* Ca2YPt2 (R-3): r2SCAN cell volume per atom 25.0 Å³ per atom
* Hf8NiBa18O36 (I4/mmm): r²SCAN+U ρ_calc 7.27 g/cc, energy relative to the most stable decomposition products 12 meV atom⁻¹
* Bi2K6O(100) surface (C2/m): r2SCAN (remark: on (100), next to K and O) dissociative chemisorption energy of H2 with fragments on neighbouring sites at the r²SCAN level -0.79 eV
* c-Si: r2SCAN cell volume per atom 20.2 Å³ per atom; vs expt.: volume = 20.02 Å³/atom (298 K, diffraction)
* Nb8O9N7(-121) surface (P1): BEEF-vdW, on RPBE's structures CO adsorption energy (BEEF-vdW) -0.63 eV
* MgPdTeO6 (P312): HSE06 E_form -1.18 eV atom⁻¹
* BeS (Cc), (010) surface: r2SCAN H2 adsorption energy ΔE_ads in the molecular state from r2SCAN -0.27 eV
* WTaY5O12 (P-1): r2SCAN bulk modulus B 168 GPa
* CsCl-type BeRh(110) surface: RPBE adsorption energy of atomic nitrogen at the GGA-RPBE level -0.03 eV, adsorption energy of atomic oxygen at the GGA-RPBE level -0.45 eV, RPBE adsorption energy difference E_ads(N) − E_ads(O) 0.42 eV
* In4Au11AgPd20Ti4 (P2/m): r2SCAN bulk modulus B 166 GPa
* Ru7Zr4Si2Sb2 (Cmm2): PBEsol net magnetization 0.00 μ_B/atom
* Bi2O6C4 (C2/m): r²SCAN+rVV10 E_form -0.90 eV atom⁻¹
* Nb2SnBiS4(0001) surface (R-3m): r²SCAN+rVV10 surface energy γ 0.23 J/m^2
* WHgSe2 (P-6m2): r²SCAN+rVV10 E_form -0.43 eV atom⁻¹
* Ir2Mo (C2/c): r2SCAN net magnetization 0.00 μ_B/atom
* Cs3KNa8B4O12 (Pmm2): r2SCAN shear modulus of elasticity 24 GPa, modulus of elasticity 63 GPa
* Nd2Te3O12 (C2/c): HSE06 (remark: 4f levels left out) computed band gap E_g 3.51 eV
* PtPdS4 (P21/c), start: r²SCAN: GW (G0W0 from r²SCAN) computed band gap E_g 1.15 eV
* Ta2W9Sn (I4/mmm): r2SCAN ρ_calc 17.39 g/cc, energy relative to the most stable decomposition products 47 meV atom⁻¹, cohesive energy of the solid 7.60 eV atom⁻¹, density of states at the Fermi energy 0.32 per eV per atom
* La15AuO24 (I4/m): HSEsol computed minimum direct band gap 3.88 eV, computed band gap with SOC 3.93 eV, ρ_calc 6.70 g/cc, energy relative to the most stable decomposition products 23 meV atom⁻¹
* In3Tl3Au2Ni (P-62m): PBEsol E_form -0.03 eV atom⁻¹
* NbVO4 (Cmmm): r2SCAN maximum on-site magnetic moment 1.47 μ_B, μ_0M 0.00 T, energy advantage of parallel spin alignment over the best alternative arrangement -12 meV per magnetic atom
* Cs7AsTe2 (P21/m): r²SCAN+rVV10 ρ_calc 4.10 g/cc, energy relative to the most stable decomposition products 12 meV atom⁻¹, cohesive energy of the solid 2.28 eV atom⁻¹
* V2Ni6O9 (C2/m): HSE06 E_form -1.83 eV atom⁻¹
* Ga12La5Ba3 (R-3m): r²SCAN+rVV10 E_form -0.70 eV atom⁻¹
* Ga12PdGd4(111) surface (Im-3m): r2SCAN surface energy γ 1.17 J/m^2
* LaCaN3 (Cmcm): r2SCAN E_form -0.97 eV atom⁻¹
* KAs(100) surface (P212121): r2SCAN surface energy γ 0.26 J/m^2
* Pt2Ge(114) surface (I4/mmm): r2SCAN E_vac − E_F 5.06 eV
* Pd2LaGe(100) surface (Pnma): r2SCAN E_vac − E_F 2.66 eV
* Cu2NS4 (Pca21): r²SCAN+rVV10 E_form -0.17 eV atom⁻¹
* Nb2Ba4O9 (P321): MS2 ρ_calc 5.68 g/cc